formula  space group  case  theory  remark  result  measured
Cd2Sn2P3Sb  C2  -  r2SCAN meta-GGA  without LO-TO splitting  highest zone-center phonon frequency 328 cm⁻¹  -
SrMn2As2  I4/mmm  at 0.5 GPa  PBEsol+DMFT  -  largest lasting moment of a d shell in the paramagnet 4.492 μB; largest instantaneous moment of a d shell 4.550 μB  -
Sn2Si3Ge3  Cm  -  HSE06 hybrid DFT  -  volume 24.5 Å³ per atom  -
ScGe2 (scandium digermanide)  Cmcm  -  DFT-LDA  -  lowest optical phonon at the zone centre (negative if imaginary) 89.73 cm⁻¹  -
HfIr  P4/mmm  -  MS2  -  volume 16.9 Å³ per atom  -
Ti5NbC2N4  Amm2  -  DFT (PBEsol)  -  elastic Debye temperature 621.1 K  -
Co6Zn3Sn2Pb  Immm  -  r2SCAN meta-GGA  -  calculated band gap 0.00 eV  -
Sc3Pd2Ni  P4/mmm  -1% uniaxial strain along [110]  HSE06 hybrid DFT  -  calculated band gap 0.00 eV  -
D019 MoRh3  P63/mmc  -  PET-OMat-S (machine-learned potential)  -  lowest optical phonon at the zone centre (negative if imaginary) 106.7 cm⁻¹  -
ZrTa2C  Cmmm  +1% biaxial strain in the (001) plane  r2SCAN+SOC  -  volume 16.5 Å³ per atom  -
Al3GaSb4  P-43m  -  r2SCAN meta-GGA  -  formation energy -0.26 eV per atom  -
InAl2P2As  P3m1  -  r2SCAN meta-GGA  -  formation energy -0.56 eV per atom  -
Mn4Zn3GaGe4  Amm2  -  DFT (PBEsol)  without LO-TO splitting  highest zone-center phonon frequency 282 cm⁻¹  -
WPtCu  P4/nmm  +2% biaxial strain in the (110) plane  HSE06 hybrid DFT  -  volume 14.5 Å³ per atom  -
NbPtGa  F-43m  -  MS-PBEl  doubtful  hole mass (harmonic mean over directions) 0.215 m_e  -
GeBiTe3  R-3  +3% uniaxial strain along [1-100]  HSE06+D3(BJ)  -  lowest optical phonon at the zone centre (negative if imaginary) 32.22 cm⁻¹  -
BaCaAg2As2  P-3m1  -  HSE06 hybrid DFT  -  formation energy -0.89 eV per atom  -
Li2CaSiS4  I-42m  -  TASK  -  hole mass (harmonic mean over directions) 0.744 m_e  -
rhombohedral BaTiO3  R3m  at 4 GPa  DFT (PBEsol)  -  change in volume -2.808 %  -
BeZnHg4Se4Te2  Cm  at 4 GPa  r2SCAN meta-GGA  -  lowest optical phonon at the zone centre (negative if imaginary) 14.12 cm⁻¹  -
Ti2NbZn  I4/mmm  -  r2SCAN meta-GGA  -  calculated band gap 0.00 eV  -
BaSr2CaS4  P2/m  -  optB88-vdW  -  formation energy -2.53 eV per atom  -
Cu2AgAl3  P4/mmm  -  EAM (force field)  doubtful: it relaxed to a cell whose proportions differ from the given one's by over 8%  shear modulus (Hill average) 34.06 GPa; Young's modulus (Hill average) 92.34 GPa; elastic constant C11 175.2 GPa; elastic constant C12 69.14 GPa; elastic constant C13 90.37 GPa; elastic constant C33 118.2 GPa  -
LiIrS2  R-3m  -  HSE06 hybrid DFT  -  formation energy -0.86 eV per atom  -
TaNiSi  F-43m  +1% biaxial strain in the (001) plane  r2SCAN+rVV10  -  calculated band gap 0.00 eV  -
YAlN2  P3m1  -  PET-OMat-S (machine-learned potential)  without LO-TO splitting  highest zone-center phonon frequency 690 cm⁻¹  -
SrCaTi2N4  P4mm  -  HSE06 hybrid DFT  -  calculated smallest direct gap 1.904 eV  -
TiAg5  P4/mmm  -  HSE06 hybrid DFT  -  calculated band gap 0.00 eV  -
Sr3Sc2Cu2O5Se2  I4/mmm  -  HSE06 hybrid DFT  -  calculated band gap 2.71 eV  band gap = 2.9 eV
Ti2NiAu  P4mm  -  DFT (PBEsol)  -  resistivity times mean free path, ρλ (mean over directions) 12.63 10⁻¹⁶ Ω m²; resistivity times mean free path, ρλ (in the basal plane) 10.72 10⁻¹⁶ Ω m²; resistivity times mean free path, ρλ (along c) 19.64 10⁻¹⁶ Ω m²; Poisson's ratio (Hill average) 0.321; longitudinal speed of sound in a polycrystal 5.023 km/s; transverse speed of sound in a polycrystal 2.580 km/s  -
GaAl2B2Sb5  R3m  -  r2SCAN0  -  calculated smallest direct gap 1.017 eV  -
Sn2Ge7Si  Imm2  -  SCAN  -  density of states within about 0.4 eV of the Fermi level 0.037 states/eV per atom  -